First-principles data

When L12 Ni3Au is calculated with r2SCAN, the mean density of states in a window of roughly ±0.2 eV centred on E_F is 1.393 states/eV per atom, the average Fermi velocity is 2.541 10⁵ m/s, the spin polarisation in the vicinity of the Fermi level is -78.73 % and the largest local magnetic moment (spin contribution) is 0.771 μB.
When a nanosheet of Sc2PCl2I (-3% biaxial strain in its plane) is calculated with PBEsol, the mean nearest-neighbor separation is 2.562 Å, the thickness between the outermost atoms is 8.960 Å, the shortest bond length from Cl to its first coordination sphere is 2.495 Å and the longest Cl–neighbour distance in the first coordination sphere is 2.499 Å.
When Ni2Ta2O7 in Ima2 is calculated with r2SCAN, the magnetic moment per atom is 0.00 μ_B/atom.
We ran r2SCAN on ScMnCo in Imma (remark: not the ground state) and found that its magnetic moment per atom is 0.82 μ_B/atom.
When NiS (P63/mmc) is measured, the formation enthalpy is -92.8 kJ/mol (NiAs type, 298 K). When α-nickel(II) sulfide is calculated with LAK (remark: doubtful: it includes the strain energy of another functional's geometry), the ΔE_f is -0.28 eV per atom.
When Cd2AsCl in R3m (-2.4% biaxial strain in the (0001) plane) is calculated with CHGNet 0.3.0+D3(BJ) (machine-learned potential) (remark: doubtful: it relaxed to a cell whose proportions differ from the given one's by over 8%), the strain energy is 6.828 meV/atom and the ⟨σ_∥⟩ (tension positive) is -1.661 GPa.
When TaNbCo6 in P4/mmm (+5.4% shear strain between [110] and [001]) is calculated with PBE, the mean nearest-neighbor separation is 2.518 Å, the shortest bond length from Co to its first coordination sphere is 2.516 Å and the longest Co–neighbour distance in the first coordination sphere is 2.618 Å.
We ran LDA on GaAl2B2N5 in R3m (R3m order with 12% unlike pairs) (remark: doubtful: it includes the strain energy of another functional's geometry) and found that its relative energy taking the R3m atomic ordering with 25% unlike-species pairs as zero is -5.129 meV/atom.
We ran PBEsol on ZnCdAl in P4mm (remark: doubtful) and found that its c-axis lattice parameter is 6.415 Å.
When Ag2NiGe in P3m1 (at 5 GPa) is calculated with r2SCAN (remark: doubtful: the k-mesh, or the interpolation on it, may be too coarse), the mean density of states in a window of roughly ±0.2 eV centred on E_F is 0.316 states/eV per atom and the average Fermi velocity is 6.191 10⁵ m/s.
Experiment gives Mo0.25W0.75S2 (alloy, P63/mmc) an optical gap of 1.9 eV (1 layer, reflectance contrast at room temperature). When W3MoS8 in Imm2 (+1.5% biaxial strain in the (010) plane) is calculated with PBE+D3(BJ), the theoretical band gap is 0.78 eV.
When Ba2YNbO6 in Fm-3m (-2% biaxial strain in the (111) plane) is calculated with PBEsol, the strain energy is 9.813 meV/atom and the ⟨σ_∥⟩ (tension positive) is -5.143 GPa.
We ran PBE on In2Al3P2As3 in Cm and found that its theoretical lowest direct bandgap is 1.091 eV.
When Ta3Nb5N8 in P3m1 is calculated with PBE (remark: doubtful: it includes the strain energy of another functional's geometry), the ΔE_f is -1.16 eV per atom.
When HgZnSe2 in P3m1 is calculated with Stillinger-Weber (force field), the volume per atom is 25.3 A^3/atom.
We ran r2SCAN on Y2InGaO6 in R3 (at 12 GPa) and found that its theoretical band gap is 3.73 eV.
Experiment gives unstrained LiH (Fm-3m) a refractive index of 1.9 (prism indices at 436-589 nm extrapolated to infinite wavelength). Experiment gives unstrained LiH (NaCl type, Fm-3m) an electronic permittivity of 3.6 (infrared reflectivity oscillator fit). We ran PBEsol on rock-salt lithium hydride (-1.6% uniaxial strain along [111]) and found that its direction-averaged optical dielectric constant is 4.747, its static refractive index n(0) averaged over directions is 2.179, its refractive index difference n_e − n_o is 0.001 and its lowest optical-branch frequency at the BZ center (negative for an imaginary mode) is 633.0 1/cm.
When Ru5Co in P-3m1 is calculated with r2SCAN, the mean density of states in a window of roughly ±0.4 eV centred on E_F is 0.907 states/eV per atom, the spin polarisation in the vicinity of the Fermi level is -8.00 % and the largest local magnetic moment (spin contribution) is 1.728 μB.
We ran PBEsol on Mg2Zn3O5 in Imm2 (-1.5% biaxial strain in the (001) plane) (remark: doubtful) and found that its m_h* (harmonic average over directions) is 0.769 m_e.
We ran PBE+U on CdNi2S2O10 in Fddd and found that its largest local magnetic moment (spin contribution) is 1.770 μB.
When CoAgRu in Imm2 (on the lattice of CoAgCu) is calculated with PBEsol, the mean nearest-neighbor separation is 2.518 Å and the mean Ru-site bond distance (CN = 12) is 2.631 Å.
When a nanosheet of TiPO3 is calculated with PBEsol, the vacuum work function is 4.54 eV.
When a nanosheet of TiMo2S4Se2 is calculated with PBE, the ΔE_f is -0.83 eV per atom.
We ran PBEsol on BaSrMo2O6 in P4/mmm (-1.2% biaxial strain in the (001) plane) and found that its ε_zz (z normal to the (001) plane) is 0.611 %.
As measured, BaB6 (Pm-3m) has a volume of 11.11 Å³/atom (diffraction). When barium hexaboride in Pm-3m is calculated with PET-OMAD-S (machine-learned potential), the volume per atom is 10.9 A^3/atom.
We ran PBEsol on Cd2SSe in P-4m2 and found that its lowest optical-branch frequency at the BZ center (negative for an imaginary mode) is 48.24 1/cm.
We ran PBEsol on Ge2As2STe4 in Cm and found that its ΔE_f is -0.02 eV per atom.
We ran MACE-MPA-0 (machine-learned potential) on NiAs-type PtSn in P63/mmc (-1% uniaxial strain along [1-100]) and found that its strain energy is 0.504 meV/atom and its uniaxial tensile stress (negative in compression) is -0.771 GPa.
We ran PBE+D3(BJ) on PdTaNbS6 in Cm and found that its a-axis length is 11.56 Å, its lattice parameter b is 3.240 Å, its c-axis lattice parameter is 9.820 Å, its crystallographic density D_x is 5.696 g/cm3, its mean nearest-neighbor separation is 2.399 Å and its angle β between the conventional lattice vectors a and c is 114.8 °.
We ran MACE-MPA-0 (machine-learned potential) on HfW2Mo3C6 in P3m1 and found that its volume per atom is 10.7 A^3/atom.
When GaNbSe2Te2 in P-6m2 is calculated with rev-vdW-DF2, the theoretical band gap is 0.00 eV.
In experiments on PbTe (Fm-3m), the Poisson's ratio is 0.27 (cubic, polycrystal, 293 K). When rock-salt lead telluride is calculated with r2SCAN (remark: doubtful), the VRH Poisson's ratio is 0.241.